crystal & symmetry & theory & remark & average volume per atom [Å3/atom] & lab value \\
\hline
ordered Sn₀.₅Ge₀.₂₅Si₁.₂₅C & Pm & DFT (r2SCAN) & - & 15.0 & - \\
TaNb & Pm-3m & DFT (PBEsol) & - & 17.6 & - \\
HfZrSiGeO8 & I-4 & DFT (r2SCAN) & - & 10.1 & - \\
Ta-Fe compound Ta₃Fe & Fm3̄m & RPBE & - & 16.5 & - \\
ZnSiN₂ & P3m1 & WC & - & 10.5 & - \\
B19 WIr & Pmma & PET-MAD-S 1.6 (machine-learned potential) & - & 14.9 & volume = 14.78 Å³/atom (diffraction) \\
V-Mn-Fe compound V₂MnFe & P4/mmm & DFT (r2SCAN) & doubtful & 13.2 & - \\
SrCaBa2Zr4O12 & I4/mmm & MACE-MPA-0 (machine-learned potential) & - & 15.0 & - \\
rhombohedral Sb & - & DFT (LDA) & - & 29.7 & volume = 30.14 Å³/atom (diffraction) \\
Ru-Ni compound RuNi & R3̄m & CHGNet 0.3.0 (machine-learned potential) & - & 12.6 & - \\
Li2TaNbO6 & R3 & MACE-MPA-0 (machine-learned potential) & - & 11.0 & - \\
titanium oxide (TiO₂) & P3₂21 & rigid-ion Morse (force field) & - & 19.2 & TiO2 (P42/mnm): volume = 10.41 Å³/atom (diffraction) \\